Computed values

In8SeSTe6 in Cmm2
functional: PBE
longest distance from In to its first shell of neighbours: 3.678 Å

rocksalt SnSe in Fm-3m, +2.4% biaxial (110) strain at constant perpendicular cell length
functional: PBE
energy relative to the unstrained cell: 10.76 meV/atom
mean in-plane stress, positive in tension: 2.472 GPa

thallium calcium chloride (TlCaCl3) in Pm-3m
functional: r2SCAN
remark: without LO-TO splitting
top optical phonon: 300 cm⁻¹

TiMoCoAl intermetallic in Pmmm
functional: PBE
lowest optical phonon at the zone centre (negative if imaginary): 115.1 cm⁻¹

copper manganese antimonide (CuMnSb) in I-4m2, biaxially strained by +2.25% in the (110) plane
functional: PBEsol
net moment: 0.0 μB per atom

gallium aluminum nitride (Ga2AlN3) in R3, biaxially strained by +2.4% in the (0001) plane
functional: PBE
remark: without LO-TO splitting
top optical phonon: 660 cm⁻¹

Cs2Pt intermetallic in P63/mmc
functional: PBEsol
computed band gap: 1.6 eV

Ge5Si3 in P3m1
functional: PBE
computed smallest direct gap: 0.444 eV

low cristobalite (SiO2)
functional: r2SCAN
energy relative to the P6422 structure: -3.56 meV/atom

Sn2S3Se in P3m1, biaxially strained by -1.5% in the (11-20) plane
functional: PBE0@PBE
computed smallest direct gap: 2.413 eV

lanthanum manganese oxide (LaMnO3) in R-3c
functional: MACE-MPA-0 (machine-learned potential)
volume: 13 Å³ per atom
expt.: volume = 11.60 Å³/atom (diffraction)

CdHgAsBr in R3m, uniaxial strain ∥ [0001]: -2.4%
functional: PET-OMat-S+D3(BJ) (machine-learned potential)
energy relative to the unstrained cell: 2.302 meV/atom
uniaxial stress, positive in tension: -0.987 GPa

Cs2LiSbI6 in Fm-3m
functional: r2SCAN
mean electron mass: 0.36 electron masses

GeSc2Se4, sheet
functional: PBEsol
remark: doubtful
work function: 5.2 eV

WMoSi4 in I41/amd
functional: MACE-MPA-0 (machine-learned potential)
lowest optical phonon at the zone centre (negative if imaginary): 126.7 cm⁻¹

LuPtCd2 intermetallic in P4/mmm, using the LuPtIn2 cell parameters
functional: PBEsol
density of states within about 0.2 eV of the Fermi level: 0.572 states/eV per atom
mean Fermi velocity: 6.073 10⁵ m/s